Calculated properties

HfZr4N5 (R-3m, No. 166), under biaxial strain of -2% in the (0001) plane
functional: DFT (PBE)
εzz (z normal to the (0001) plane): 1.712 %

baddeleyite-type titanium(IV) oxide
functional: HSE03
calculated smallest direct gap: 3.553 eV
experiment: TiO2 (anatase, I41/amd): smallest direct gap = 3.5 eV

zinc-blende carborundum
functional: HSE06@PBE
calculated smallest direct gap: 5.746 eV
experiment: smallest direct gap = 5.8 eV (3C, X5v-X1c critical point transition, assigned with band calculation, reflectivity)

NaLiMn2S4 (Pm), -3% biaxial strain in the (001) plane
functional: DFT (PBE)
average volume per atom: 21.0 Å^3/atom

tin(II) oxide (SnO) (Cmce, No. 64)
functional: DFT-LDA
mh* (harmonic average over directions): 0.762 m0

Y2InGaS6 (P-6m2)
functional: HSE06 hybrid DFT
calculated smallest direct gap: 1.320 eV

WTeSe, 2D form, biaxial strain ε∥ = +0.75%
functional: PET-OMat-S (machine-learned potential)
remark: without LO-TO splitting
top zone-centre optical mode: 273 1/cm

MgZnO2 (P3m1), +1.2% biaxial strain in the (0001) plane
functional: HSE06@PBE
calculated smallest direct gap: 3.445 eV
experiment: MgZnO2 (alloy, P63mc): band gap = 4.5 eV (film)

In3As2Sb (P3m1)
functional: PET-OMat-S (machine-learned potential)
formation energy per atom: -0.18 eV per atom

TiWS3Te (P3m1)
functional: PBE+D3(BJ)
formation energy per atom: -0.89 eV per atom

SnGe5N8 (R-3m, No. 166), under biaxial strain of -0.8% in the (11-20) plane
functional: DFT (PBEsol)
remark: doubtful
mh* (harmonic average over directions): 0.823 m0

vanadium(III) oxide bromide (VOBr), 2D form, biaxial strain ε∥ = +0.75%
functional: DFT-LDA
workfunction: 4.88 eV

WMoS4 (P-6m2, No. 187), +1% [0001] uniaxial strain
functional: GFN1-xTB (tight binding)
remark: doubtful: it relaxed to a cell whose proportions differ from the given one's by over 8%
average volume per atom: 17.5 Å^3/atom

WMoO6, 2D form, biaxial strain ε∥ = +3%
functional: DFT (PBEsol)
calculated band gap: 0.00 eV

CoPtNi (P3m1, No. 156)
functional: PW91
total magnetic moment per atom: 0.92 μB/atom

In8P7As (Cm, No. 8)
functional: PET-MAD-S 1.6 (machine-learned potential)
remark: without LO-TO splitting
top zone-centre optical mode: 326 1/cm

B2 NiMn, at 20 gigapascals
functional: DFT (PBE)
total magnetic moment per atom: 2.14 μB/atom

K2SnSe3 (P-1, No. 2)
functional: DFT (PBE)
average electron effective mass: 0.36 m0

Co9Cu5 (P3m1), -2.4% biaxial strain in the (0001) plane, other dimensions held
functional: MEAM (force field)
elastic strain energy: 19.79 meV atom⁻¹
average in-plane stress (σxx + σyy)/2 (tensile > 0): -12.39 GPa

Co6Al2C (P4/mmm, No. 123)
functional: DFT (PBEsol)
total magnetic moment per atom: 0.44 μB/atom

InGaAs2 (R3m), -4.5% biaxial strain in the (0001) plane
functional: DFT (PBE)
calculated band gap: 0.00 eV
experiment: Ga0.5In0.5As (alloy, F-43m): band gap = 0.72 eV (polycrystal, 300 K, direct, n = 5e16 to 2.5e18 cm-3, photoconductivity)

CdCuW2O8 (P2, No. 3)
functional: DFT (PBE)
calculated band gap: 0.00 eV

rock-salt aluminium nitride
functional: DFT-LDA
Hill-averaged Poisson ratio: 0.151
longitudinal wave velocity of the polycrystalline aggregate: 12.03 km s⁻¹
S-wave velocity of the polycrystalline material: 7.711 km s⁻¹
elastic Debye temperature θD: 1256 K
experiment: AlN (P63mc): longitudinal speed of sound = 10.92 km/s (single crystal, average of measured single-crystal elastic constants), transverse speed of sound = 6.27 km/s (ceramic, density 3.23 g/cm3); AlN (hexagonal, P63mc): Poisson's ratio = 0.25 (ceramic); AlN (wurtzite, P63mc): Debye temperature = 1150 K

tungsten(IV) sulfide (WS2), 2D form, uniaxial ε = -0.5% along the shortest lattice translation
functional: r2SCAN meta-GGA
average nearest-neighbor distance: 2.406 Å
thickness d from the bottommost to the topmost atom: 3.122 Å
minimum distance from W to its nearest neighbors: 2.406 Å
d_max from W to its first coordination shell: 2.411 Å
in-plane transverse strain: 0.116 %

Li4SrSe2I2 (P4/mmm, No. 123)
functional: PBE+SOC
remark: doubtful: it includes the strain energy of another functional's geometry
formation energy per atom: -1.36 eV per atom

tetragonal BaTiO3 (P4mm), +2.4% biaxial strain in the (100) plane, other dimensions held
functional: HSEsol
remark: doubtful: it includes the strain energy of another functional's geometry
elastic strain energy: 15.35 meV atom⁻¹

GeSi2O6 (C2)
functional: GLLB-SC
average electron effective mass: 0.58 m0

wurtzite beryllium telluride (P6_3mc, No. 186)
functional: HSE06+D3(BJ)
calculated smallest direct gap: 3.552 eV
experiment: BeTe (F-43m): smallest direct gap = 4.1 eV (298 K)

Zn6S5Te (Cm, No. 8)
functional: DFT (PBE)
mh* (harmonic average over directions): 0.318 m0

CdSSe4 (Pmn21)
functional: r2SCAN+D3(BJ)
average volume per atom: 31.8 Å^3/atom

TiIr2NbO8 (Cmmm, No. 65)
functional: r2SCAN meta-GGA
d_max from Ti to its first coordination shell: 1.998 Å

H12CuSnN2O6 (P-1, No. 2)
functional: r2SCAN+D3(BJ)
mh* (harmonic average over directions): 2.646 m0
largest atomic spin magnetic moment: 0.645 Bohr magnetons